DFT results

As measured, TaO2 (P42/mnm) has a band gap of 0.3 eV (film, spectroscopic ellipsometry). When tantalum(IV) oxide [I4₁/a, no. 88] (shear strain of +1.5% between the [110] and [001] directions) is calculated with HSEsol (remark: doubtful: the k-points may have missed a band edge, or a crossing of bands), the computed band gap is 1.27 eV.
When Co2P2O7 (C2/m) is measured, the volume is 11.36 Å³/atom (298 K, diffraction). We ran r²SCAN on dicobalt diphosphate [C2/m, no. 12] and found that its volume is 10.7 Å³ per atom.
When K2LiScBr6 [I4/m] is calculated with r²SCAN+rVV10 (remark: doubtful: it includes the strain energy of another functional's geometry), the formation energy is -2.12 eV per atom.
We ran PET-OMat-S (machine-learned potential) on Au₆Si [P4/mmm, no. 123] and found that its shear modulus (Hill average) is 18.66 GPa, its Young's modulus (Hill average) is 53.31 GPa, its elastic constant C11 is 140.3 GPa, its elastic constant C12 is 116.2 GPa, its elastic constant C13 is 113.3 GPa and its elastic constant C33 is 151.1 GPa.
We ran TPSS on Mo₃V [Fm3̄m, no. 225] and found that its volume is 15.0 Å³ per atom.
When Ni₅Pt₂Co [Cmmm, no. 65] is calculated with EAM (force field), the shear modulus (Hill average) is 66.29 GPa, the Young's modulus (Hill average) is 179.6 GPa, the Poisson's ratio (Hill average) is 0.355, the longitudinal speed of sound in a polycrystal is 4.695 km/s, the transverse speed of sound in a polycrystal is 2.227 km/s and the elastic Debye temperature is 330.2 K.
When Sn₉Ge₃Si₈ [C2, no. 5] (+2% [001] uniaxial strain) is calculated with B1WC, the computed band gap is 0.40 eV.
When In₂Sr₃O₅Se [P4/mmm, no. 123] is calculated with GGA-PBEsol, the formation energy is -2.12 eV per atom.
We ran SevenNet-l3i5 (machine-learned potential) on NiFeHfSi₂ [Cccm, no. 66] and found that its bulk modulus is 192 GPa.
When orthorhombic BaSi2 [Pnma] (-1.5% biaxial strain in the (010) plane) is calculated with PET-OMAD-S+D3(BJ) (machine-learned potential), the energy relative to the unstrained cell is 2.894 meV/atom and the mean in-plane stress, positive in tension is -1.194 GPa.
When Bi₂NiLa [P4/nmm, no. 129] is calculated with r²SCAN, the volume is 26.3 Å³ per atom.
In experiments on GaCr3 (Pm-3n), the volume is 12.58 Å³/atom (diffraction). When GaCr₃ [Pm3̄n, no. 223] is calculated with MS-PBEl, the volume is 11.7 Å³ per atom.
When SnPb₃Hg₂S₆ [P3m1, no. 156] is calculated with HSE, the computed band gap is 0.42 eV.
When Sn5C4O [Immm] is calculated with GGA-PBEsol, the elastic Debye temperature is 469.5 K.
We ran optB88-vdW on Al₄N₂AsSb [Pmm2, no. 25] (biaxially strained by +2% in the (100) plane) and found that its density of states within about 0.2 eV of the Fermi level is 0.218 states/eV per atom.
Experiment gives TiO2 (TiO2(B)) a band gap of 3.0 eV (n-type). When baddeleyite-type titanium(IV) oxide is calculated with DD-RSH-CAM, the computed band gap is 4.78 eV.
We ran r²SCAN+D3(BJ) on C₂N₂O₆S₂ [C2/c, no. 15] (P = 1.5 GPa) (remark: doubtful) and found that its hole mass (harmonic mean over directions) is 7.200 m_e.
We ran GGA-PBEsol on Zr₃Sr₄O₁₀ [I4/mmm, no. 139] (uniaxial [100] strain of +3%, laterally clamped) and found that its electron effective mass is 0.52 electron masses.
When CdMg₃NaP₃ [Pmm2, no. 25] is calculated with r²SCAN, the hole mass (harmonic mean over directions) is 0.491 m_e.
When NbNaSe₂ [P6̄m2, no. 187] (constrained to the NaNbS₂ lattice) is calculated with HSE, the computed band gap is 0.98 eV.
When Ga2SSe2 [R3m] is calculated with rVV10, the formation energy is -0.46 eV per atom.
We ran HSE06+D3 on Si₂H₆O₂S [Cmcm, no. 63] and found that its density is 1.376 g/cm³, its mean distance to the nearest neighbour is 1.469 Å, its lattice constant b is 9.440 Å, its lattice constant c is 8.423 Å and its mean distance from the Si site to its 3 nearest neighbours is 1.475 Å.
When FeCo2Ge [P4/mmm] (+1.6% biaxial strain in the (001) plane, other dimensions held) is calculated with GGA-PBEsol, the density of states within about 0.2 eV of the Fermi level is 0.745 states/eV per atom, the mean Fermi velocity is 2.668 10⁵ m/s, the spin polarisation near the Fermi level is -48.51 %, the largest spin moment on one atom is 2.759 μB, the magnetocrystalline anisotropy (positive for an easy axis) is -0.057 meV/atom and the magnetocrystalline anisotropy per volume (positive for an easy axis) is -0.788 MJ/m³.
We ran AM05 on FeNaH₃ [P6₃/mmc, no. 194] (spin spiral with a rotation angle of 90°) (remark: doubtful) and found that its energy relative to the parallel start is 136.4 meV per Fe atom.